DFT results

compound  symmetry  case  theory  remark  result  experimental value
orthorhombic RuCo<sub>2</sub>Si<sub>6</sub>  Immm, No. 71  -  LDA  doubtful: it includes the strain energy of another functional's geometry  E<sub>form</sub> -0.50 eV/atom  -
hexagonal TiSSe  P-6m2, No. 187  50% unlike-species pairs, P-6m2 ordering  GFN1-xTB (tight binding)  doubtful: it relaxed to a cell whose proportions differ from the given one's by over 8%  mean atomic volume 18.0 Å³/atom  -
hexagonal HfMoN<sub>2</sub>  P-6m2, No. 187  -  PET-OMAD-S (machine-learned potential)  -  mean atomic volume 10.7 Å³/atom  -
cubic perovskite BiAlO3  Pm-3m  started as R-3m  MACE-MPA-0 (machine-learned potential)  -  energy per atom referenced to the Pm-3m structure 0.01 meV/atom  -
α-stannous oxide  P4/nmm, No. 129  (001) biaxial strain, ε = -1.2%  LDA  -  computed energy gap 0.00 eV  unstrained SnO (P4/nmm): band gap = 0.7 eV (indirect, approximate)
cubic indium(III) phosphide  F-43m, No. 216  -  LDA  -  E<sub>form</sub> -0.22 eV/atom  formation enthalpy = -88.7 kJ/mol (298 K)
monoclinic Pd<sub>2</sub>HgAg  C2/m, No. 12  -  r2SCAN  -  computed energy gap 0.00 eV  -
CsCl-type ScAl  -  -  RPBE  -  DOS within ~0.2 eV of E<sub>F</sub> 0.428 states/eV per atom; mean magnitude of the group velocity on the Fermi surface 4.603 10⁵ m/s; Hill-averaged shear modulus G<sub>H</sub> 39.87 GPa; Young's modulus (Voigt–Reuss–Hill average) 101.3 GPa; single-crystal elastic constant C11 89.00 GPa; single-crystal elastic constant C12 65.67 GPa  -
ideal beta-cristobalite germania  Fd-3m, No. 227  -  PBE  -  computed energy gap 2.56 eV  GeO2 (rutile, P42/mnm): band gap = 4.68 eV (10 K, optical absorption)
orthorhombic Mg<sub>3</sub>PAs  Pmm2, No. 25  (001) biaxial strain, ε = +1%  PBE+D3  -  computed minimum direct energy gap 1.134 eV  -
orthorhombic Zr<sub>2</sub>NbSiO<sub>8</sub>  Cmmm, No. 65  -  MACE-MPA-0 (machine-learned potential)  -  bulk modulus 200 GPa  -
tin(II) sulfide  -  atomically thin sheet, in-plane ε<sub>xx</sub> = ε<sub>yy</sub> = -0.75%  BLYP  -  computed energy gap 1.23 eV  -
gold monochloride  -  atomically thin sheet, in-plane ε<sub>xx</sub> = ε<sub>yy</sub> = -1%  PBE+D3  -  computed energy gap 2.07 eV  -
copper monosulfide  -  atomically thin sheet, in the FeS lattice  PBEsol  -  DOS within ~0.2 eV of E<sub>F</sub> 0.921 states/eV per atom  -
tetragonal AlAg  P4/nmm, No. 129  -  LDA  -  DOS within ~0.2 eV of E<sub>F</sub> 0.254 states/eV per atom; mean magnitude of the group velocity on the Fermi surface 9.674 10⁵ m/s  -
tetragonal ScGaAl<sub>2</sub>N<sub>4</sub>  P-42m, No. 111  at 5 gigapascals  PBEsol  -  unit-cell parameter a 4.470 angstrom; cell parameter along the c axis 4.527 angstrom; density 4.124 g/cm3; mean NN distance 1.921 angstrom; minimum first-shell distance around N 1.896 angstrom; distance from N to its farthest first-shell neighbor 2.036 angstrom  -
rhombohedral MoRh  R-3m, No. 166  (0001) biaxial strain, ε = +2%  r2SCAN  -  DOS within ~0.2 eV of E<sub>F</sub> 0.881 states/eV per atom; mean magnitude of the group velocity on the Fermi surface 6.091 10⁵ m/s  -
orthorhombic MoFeNi<sub>2</sub>  Pmmm, No. 47  -  PBEsol  -  mean atomic volume 11.7 Å³/atom  -
trigonal tellurium  P3<sub>2</sub>21, No. 154  -  PBE+D3  without LO-TO splitting  ω<sub>max</sub>(Γ) 126 cm⁻¹  highest zone-centre phonon = 142 cm⁻¹ (crystalline tellurium, Raman scattering)
ScBiAl2O6  R3  -  PET-OMat-S (machine-learned potential)  -  single-crystal elastic constant C44 80.13 GPa; VRH Poisson's ratio 0.263; polycrystalline P-wave velocity 6.667 km/s; isotropic aggregate V<sub>S</sub> 3.779 km/s; elastic Debye temperature θ<sub>D</sub> 567.7 K  -
trigonal AuSbS<sub>2</sub>  P3m1, No. 156  -  PET-MAD-S 1.6 (machine-learned potential)  -  frequency of the lowest Γ-point optical mode (negative values denote imaginary frequencies) -77.41 cm⁻¹  -
hexagonal Ga<sub>2</sub>NP  P-6m2, No. 187  in the Al<sub>2</sub>NP lattice  LDA  doubtful  DOS within ~0.2 eV of E<sub>F</sub> 0.086 states/eV per atom  -
NbWS2Se2  Cm  -  rev-vdW-DF2  -  E<sub>form</sub> -0.90 eV/atom  -
ScAlN2  Cm  -  r2SCAN  -  hole effective mass m<sub>h</sub>* harmonically averaged over directions 1.223 m0  -
Ca2BiTaO6  Pmm2  -  r2SCAN  -  computed minimum direct energy gap 2.372 eV  -
2H delafossite copper indium oxide  -  -  PBE  -  mean atomic volume 14.3 Å³/atom  CuInO2 (R-3m): volume = 13.60 Å³/atom (diffraction)
TbCoIrGe2  P4/nmm  -  PBE  -  unit-cell parameter a 4.127 angstrom; cell parameter along the c axis 10.14 angstrom  -
orthorhombic SbB<sub>7</sub>N<sub>8</sub>  Imm2, No. 44  -  PET-OMAD-S (machine-learned potential)  doubtful: it includes the strain energy of another functional's geometry  E<sub>form</sub> -0.37 eV/atom  -
fergusonite lanthanum niobate  -  (001) biaxial strain, ε = +3%  PBE  -  computed minimum direct energy gap 4.096 eV  LaNbO4 (C2/c): optical gap = 4.35 eV (from a fit that allows for excitons, at an unstated temperature, by diffuse reflectance, on a powder)
LaCuO3  R-3c  -  WC  doubtful: it includes the strain energy of another functional's geometry  E<sub>form</sub> -2.09 eV/atom  -
orthorhombic arsenic  Cmce, No. 64  -  PBE+D3(BJ)  -  DOS within ~0.4 eV of E<sub>F</sub> 0.118 states/eV per atom  -
SnSi5C6  Cm  -  PBE  -  unit-cell parameter a 16.54 angstrom; length of lattice vector b 3.166 angstrom; cell parameter along the c axis 5.211 angstrom; density 4.031 g/cm3; mean NN distance 1.909 angstrom; β (conventional cell) 90.09 deg  -